Simulation summary

InBP2(11-20) surface (R3m), d_slab = 3.6 Å / r2SCAN+SOC / E_vac − E_CBM 4.14 eV
α-germanium selenide / HSE06@PBE / calculated band gap 1.13 eV; vs lab value: band gap 1.14 eV (orthorhombic, single crystal)